Computed values

1. BaCa6O(PO4)4 (space group R-3m): r2SCAN volume per atom 13.0 Å³/atom; vs experiment: BaCa6O(PO4)4 (C2/m): volume 13.06 Å³/atom (294 K, diffraction)